DFT results

According to rVV10, C16H8N2 (space group P-1) (under an applied pressure of 1 GPa) has a theoretical direct gap Eg,dir of 1.333 eV. According to r2SCANh, Ag3ZrF7 (space group R3m) has a theoretical direct gap Eg,dir of 2.903 eV and a median optical transition energy of 11.01 eV. According to r²SCAN, W2MoSe4Te2 (space group P-6m2) has a theoretical direct gap Eg,dir of 0.923 eV. At the vdW-DF-cx level, chalcopyrite CuBS2 (-1.6% (100) biaxial strain) shows a theoretical direct gap Eg,dir of 1.631 eV. Experiment gives CuBS2 (I-42d) an optical gap of 3.61 eV (at an unstated temperature, by diffuse reflectance, on a powder).